DFT results

According to HSE06, TlFeB₂O₆ (space group R-3, rhombohedral) (remark: not the ground state) has a calculated band gap of 3.02 eV.
At the r2SCAN level, HfCuNiAl (space group F-43m, cubic) (on the lattice of HfPdNiAl) shows a calculated band gap of 0.00 eV.
According to HSE06, BaRh₂Zn (space group R-3m, rhombohedral) has a calculated band gap of 0.00 eV.
At the r2SCAN level, SrCa2Ag (space group P4mm) shows a calculated band gap of 0.00 eV.
At the WC level, ScCa₂BiO₆ (space group R3, rhombohedral) shows a calculated band gap of 2.41 eV.
According to rev-vdW-DF2, SrZrPd₂ (space group P4/mmm, tetragonal) (-1.5% biaxial strain in the (001) plane, other dimensions held) has a calculated band gap of 0.00 eV.
When VO2 (monoclinic M) is measured, the band gap is 0.7 eV (approximate, insulating low-temperature phase). According to LDA+U, vanadium dioxide (space group Fm-3m, cubic) has a calculated band gap of 0.00 eV.
According to rMS-RPBEl, eta-AuSn4 (space group Ccce) (+0.8% uniaxial strain along [001]) has a calculated band gap of 0.00 eV.
At the HSE06 level, SrMgAsBr (space group P4/nmm, tetragonal) (on the lattice of BaMgAsBr) shows a calculated band gap of 1.72 eV.
At the AM05 level, In3PS3 (space group Cm) shows a calculated band gap of 0.55 eV.
In the lab, Cu2SiS3 (Cc) shows a band gap of 2.56 eV (powder). At the HSE06 level, Cu₂SiS₃ (space group Cmc2₁, orthorhombic) shows a calculated band gap of 2.33 eV.
At the HSE06 level, Ge₂C₃ (space group I-4m2, tetragonal) shows a calculated band gap of 1.91 eV.
At the HSE06 level, In2Al2N3Sb (space group Pm) shows a calculated band gap of 0.00 eV.
Measurements on unstrained LiNbO3 (R3c) find an optical gap of 3.78 eV (single crystal, indirect, non-reduced crystal, optical absorption). According to PBEsol+DMFT, trigonal lithium niobate (+3.6% shear strain between [0001] and [1-100]) has a calculated band gap of 4.76 eV.
According to HSE12s, TaNbAg₃ (space group Cmcm, orthorhombic) has a calculated band gap of 0.00 eV.
At the TASK level, Cd2Be2S3Se (space group Amm2) shows a calculated band gap of 2.98 eV.
At the HSE06 level, Zr3C2 (space group R3m) shows a calculated band gap of 0.00 eV.
At the HLE16 level, Sc₂GaN₃ (space group I4/mmm, tetragonal) shows a calculated band gap of 0.80 eV.
According to r²SCAN+D3(BJ)-ATM, Ca2AuSb (space group I4/mmm) has a calculated band gap of 0.49 eV.
According to TASK, Rh₂As₂SeS (space group P2₁, monoclinic) has a calculated band gap of 1.34 eV.
According to HSE06+D3(BJ), HfZrTiTeS₅ (space group P1, triclinic) has a calculated band gap of 0.73 eV.
At the mTASK level, PB3O6 (space group C2) shows a calculated band gap of 6.24 eV.
When Na3Sb (hexagonal, P63/mmc) is measured, the band gap is 1.1 eV (n-type photocathode). At the HSE06 level, cubic sodium antimonide (space group Fm-3m, cubic) (+1.5% biaxial strain in the (001) plane) shows a calculated band gap of 1.07 eV.
According to HSE12s, Cd₃BiI₃ (space group Pm, monoclinic) has a calculated band gap of 0.77 eV.